Simulation summary

We ran PBEsol on Fe6SiGe2 (space group P-62m) and found that its a-axis length is 6.445 angstrom, its unit-cell edge length c is 2.930 angstrom, its density is 8.008 g/cm³ and its average nearest-neighbor distance is 2.357 angstrom.
We ran WC on Ti2N2S (space group I4/mmm) (lattice fixed to that of Hf2N2S) (remark: without LO-TO splitting) and found that its highest Γ-point phonon frequency is 508 cm-1.
When CrPt5 (space group P-62m) is calculated with r²SCAN (remark: not the ground state), the DOS within ~0.2 eV of EF is 1.204 states/eV per atom, the near-EF spin polarization is 48.20 % and the maximum atom-resolved spin moment is 3.220 Bohr magnetons.
When 10H-carborundum (space group P3m1) (uniaxially strained by +1% along [0001]) is calculated with r²SCAN, the average volume per atom is 10.4 A^3/atom. As measured, unstrained SiC (P3m1) has a volume of 10.34 Å³/atom (diffraction).
We ran HSE06+D3(BJ) on rhombohedral indium(II) selenide and found that its computed lowest direct bandgap is 1.155 eV. Experiment gives it a smallest direct gap of 1.35 eV (rhombohedral).
When B3GaP4 (space group P3m1) is calculated with GFN1-xTB (tight binding), the average volume per atom is 14.5 A^3/atom.
We ran LDA on alpha′-Ag3In (space group Pm-3m) and found that its computed band gap Eg is 0.00 eV.
When PtCo4Pd (space group P2/m) is calculated with PBEsol, the lowest zone-center optical phonon frequency (negative if imaginary) is 95.22 cm-1.
We ran PBEsol on Ti2NbV2Fe (space group C2/m) and found that its average volume per atom is 14.7 A^3/atom.
We ran r2SCAN+D4 on strontium dioxide (space group Cmcm) (uniaxially strained by -2% along [100]) and found that its average volume per atom is 17.1 A^3/atom. When unstrained SrO2 (I4/mmm) is measured, the volume is 13.76 Å³/atom (diffraction).
We ran PET-OMAD-S (machine-learned potential) on Zr2Pt2GaSb (space group I-42d) and found that its formation enthalpy is -1.01 eV per atom.
When Ag2TeI6 (space group P-31m) is calculated with optB88-vdW, the average volume per atom is 36.3 A^3/atom.